DFT results

Gd2RuO5 (C2/c) by r2SCAN => atomic volume 13 Å³/atom
B20 NiSi (P213), no spin by r2SCAN => atomic volume 11 Å³/atom; vs lab value: NiSi (Pnma): volume = 12.15 Å³/atom (diffraction)
GeTi2Zn3 (P6_3/mmc) by r2SCAN => atomic volume 15 Å³/atom
Sb4Si (I4_1/a) by r2SCAN+rVV10 => atomic volume 30 Å³/atom